Computed values

formula & symmetry & system & method & remark & result & expt. \\
\hline
W2S3Se & P1 & Te substituting for S (site 2 of 3), 1 in 18 & SCAN+rVV10 & doubtful: it includes the strain energy of another functional's geometry & energy of substitution 1.48 eV & - \\
Ca5Au4Ge & P4/mmm, #123 & - & r2SCAN+SOC & - & density of electronic states g(E) within roughly 0.2 eV on either side of the Fermi level 0.549 states/eV per atom & - \\
Hf2S3Te & C2/m, #12 & 2D form, 2 layers & r2SCAN-L & - & electron affinity χ 4.84 eV & - \\
InBi3S2SeTe3 & Imm2, #44 & - & DFT-PBEsol & - & calculated bandgap energy 0.00 eV & - \\
LuBiO3 & R3c, #161 & (11-20) slab, 5.9 Å film & BEEF-vdW & - & VBM depth below vacuum 5.44 eV & - \\
Cs3CoH6 & Fm-3m, #225 & (110) slab, 12.4 Å film & DFT-HSE06 & - & surface energy γ 0.28 J m⁻² & - \\
K2RuBr6 & C2/m, #12 & neutral vacant Br site (2-fold site), 36-atom cell & LC-ωPBE & - & M_tot per cell 7 μB; maximum local spin moment 1.807 μB & - \\
CsRbHgF6 & P3m1 & neutral H interstitial, 27-atom cell & optB86b-vdW & doubtful: the cells may differ in a second way, such as a distortion that only some of them made, so their differences needn't come from the stated change & density of electronic states g(E) within roughly 0.4 eV on either side of the Fermi level 0.552 states/eV per atom & - \\
Ir2RhPt12 & I4/m, #87 & - & vdW-DF & doubtful: it includes the strain energy of another functional's geometry & energy of mixing ΔE_mix (reference states: RhPt4 and IrPt4, both in space group I4/m) -1.014 meV/atom & - \\
In4AlN5 & Cm, #8 & (010) slab, 5.1 Å film & DFT-HSE06 & - & VBM depth below vacuum 5.59 eV & - \\
Co3Pd & P4/mmm & neutral Co-on-Pd antisite, 32-atom cell, Pd-rich & r2SCAN+rVV10 & - & formation enthalpy 0.01 eV & - \\
Y4AgIn & P4/mmm, #123 & substitutional Cu impurity at the Ag site, 1 in 4 & DFT-HSE06 & - & density of electronic states g(E) within roughly 0.4 eV on either side of the Fermi level 0.955 states/eV per atom & - \\
In2Ga2P3As & Amm2, #38 & neutral vacant P site (site 2 of 2), 32-atom cell & DFT (LDA) & doubtful: the moment doesn't fit the electron count, so bands are partly filled on this k-mesh & M_tot per cell 0.876 μB; maximum local spin moment 0.219 μB & - \\
Au5Cu3Ni & Fmm2, #42 & - & SevenNet-0 (machine-learned potential) & - & bulk elastic modulus 147 GPa & - \\
In2GaP2Sb & Cm, #8 & (010) slab, 4.2 Å film & optB88-vdW & - & VBM depth below vacuum 5.35 eV & - \\
K2HF & R-3m & - & WC & - & calculated minimum direct energy gap 4.322 eV & - \\
PrAu2Si2 & I4/mmm, #139 & (100) slab, 4.2 Å film & DFT-PBEsol & - & surface energy γ 1.27 J m⁻² & - \\
MgNi4Zn & F-43m & In substituting for Zn, 1 in 4 & PET-OMat-S (machine-learned potential) & - & energy of substitution -0.15 eV & - \\
RuCoCu4Au3 & Imm2 & - & DFT-PBEsol & - & net magnetic moment μ 0.36 μB/atom & - \\
MgLaYAl & F-43m & - & DFT-PBEsol & - & lowest q = 0 optical phonon frequency ν_opt (minus sign if imaginary) 140.4 cm⁻¹ & - \\
stannite Cu2HgSnS4 & - & substitutional Mo impurity at the Hg site, 1 in 4 & DFT-PBEsol & doubtful: the moment doesn't fit the electron count, so bands are partly filled on this k-mesh & M_tot per cell 0.995 μB; maximum local spin moment 0.578 μB & - \\
CaOBr & C2/m & sheet, 2 layers & HSE06+D3 & - & VBM depth below vacuum 8.30 eV & - \\
VCo3 & P6_3/mmc, #194 & - & DFT-PBEsol & - & lattice constant a 4.909 Å; unit-cell parameter c 11.97 Å; theoretical density 9.083 g cm⁻³; mean nearest-neighbor separation 2.419 Å; shortest interatomic distance 2.387 Å & a = 5.032, c = 12.27 Å (diffraction) \\
TaNb3Ru4 & P4/mmm, #123 & (110) slab, 10.7 Å film & DFT-PBEsol & - & electron work function 4.57 eV & - \\
Ir4CoAl5 & P4/mmm, #123 & (110) slab, 4.2 Å film & BEEF-vdW & - & density of electronic states g(E) within roughly 0.2 eV on either side of the Fermi level 0.770 states/eV per atom; spin polarisation near the Fermi level -24.69 %; maximum local spin moment 1.175 μB & - \\
CoNi3Cu6 & C2, #5 & - & EAM (force field) & - & volume 11.5 Å3/atom & - \\
LaRhNiGa2 & P4/nmm & (100) surface, 4.3 Å film & DFT-PBEsol & doubtful & density of electronic states g(E) within roughly 0.2 eV on either side of the Fermi level 0.535 states/eV per atom & - \\
Pb6Se5Te & P-3m1 & - & vdW-DF-C09 & doubtful & m_e* 0.13 mₑ & - \\
Sr6Mg2N & Fm-3m, #225 & neutral Sr-on-Mg antisite defect, 36-atom cell & DFT-HSE06 & - & density of electronic states g(E) within roughly 0.4 eV on either side of the Fermi level 0.772 states/eV per atom & - \\
Al6S2OSe6 & Imm2, #44 & - & LAK & doubtful: it includes the strain energy of another functional's geometry & energy of mixing ΔE_mix (reference states: Al2SSe2 and Al2OSe2, both in space group Imm2) 0.981 meV/atom & - \\
Rb2HfClBr5 & I4mm, #107 & - & DFT-r2SCAN & - & lattice constant a 7.581 Å; unit-cell parameter c 10.56 Å & - \\
Hf2CN4 & P-3m1, #164 & (10-11) slab, 5.7 Å film & r2SCAN+D3(BJ)-ATM & - & electron affinity χ 2.63 eV & - \\